tetragonal TlInTe2 (I4/mcm): calculated and measured properties

### Bulk modulus
| source | value | notes |
|---|---|---|
| lab | 19.4 GPa | tetragonal TlSe-type (B37), powder, high-pressure synchrotron XRD |
| DFT-LDA | 32.12 GPa | calculated |
| r²SCAN+rVV10 | 27 GPa | calculated |
| DFT (PBE) | 19.31 GPa | calculated |
| MACE-MPA-0 (machine-learned potential) | 20.99 GPa | calculated |
| DFT (PBEsol) | 26.91 GPa | calculated |
| HSE06 hybrid DFT | 21 GPa | calculated |
| r2SCAN meta-GGA | 23 GPa | calculated |
| PET-OMat-S (machine-learned potential) | 17.75 GPa | calculated |
| the RPA on the bulk modulus (on r²SCAN's orbitals) | 26 GPa | calculated |
| PET-OMAD-S (machine-learned potential) | 23.71 GPa | calculated |

### Debye temperature
| source | value | notes |
|---|---|---|
| lab | 148 K | TlSe type |
| DFT-LDA | 158 K | calculated |
| rev-vdW-DF2 | 145 K | calculated |
| DFT (PBEsol) | 150.8 K | calculated |
| r²SCAN+rVV10 | 151 K | calculated |
| revTPSS | 154 K | calculated |
| vdW-DF-cx | 154 K | calculated |
| PBE0 | 137 K | calculated |
| r2SCAN meta-GGA | 139 K | calculated |
| HSE06 hybrid DFT | 135 K | calculated |
| vdW-DF2 | 116 K | calculated |
| rVV10 | 139 K | calculated |
| vdW-DF3-opt2 | 147 K | calculated |
| LAK | 126 K | calculated |
| DFT (PBE) | 126.3 K | calculated |

### Lattice constant a
| source | value | notes |
|---|---|---|
| lab | 8.494 Å | - |
| DFT (PBE) | 8.711 Å | calculated |
| RPBE | 9.006 Å | calculated |
| r²SCAN+rVV10 | 8.525 Å | calculated |
| optB88-vdW | 8.608 Å | calculated |
| DFT-LDA | 8.287 Å | calculated |
| SCAN | 8.608 Å | calculated |
| optB86b-vdW | 8.505 Å | calculated |
| PBE0 | 8.643 Å | calculated |
| DFT (PBEsol) | 8.404 Å | calculated |
| LAK | 8.979 Å | calculated |
| r2SCAN meta-GGA | 8.658 Å | calculated |
| HSE06 hybrid DFT | 8.643 Å | calculated |
| rev-vdW-DF2 | 8.53 Å | calculated |
| r²SCAN0 | 8.635 Å | calculated |

### Melting point
| source | value | notes |
|---|---|---|
| lab | 1045 K | - |
| r2SCAN meta-GGA | 898.5 K | calculated |

### Hole mobility at 300 K
| source | value | notes |
|---|---|---|
| lab | 600 cm²/(V s) | - |
| AMSET without the carriers' screening of phonons (r²SCAN's bands fitted to HSE06's, with spin-orbit coupling) | 33 cm²/(V s) | calculated |

### Lattice thermal conductivity at 300 K
| source | value | notes |
|---|---|---|
| lab | 0.5 W/(m K) | thermal conductivity, 295 K |
| Boltzmann equation in PBEsol | 0.45 W/(m K) | calculated |
| DFT (PBEsol) | 0.48 W/(m K) | calculated |
| Boltzmann equation in r²SCAN+rVV10 | 0.54 W/(m K) | calculated |
| r²SCAN+rVV10 | 0.53 W/(m K) | calculated |